First-principles data

When LaS (Fm-3m) at ambient pressure is measured, the volume is 24.24 Å³/atom (diffraction). B1 lanthanum monosulfide (at a pressure of 0.5 GPa) was studied in PBEsol, where its cell volume per atom equals 24 Å^3/atom.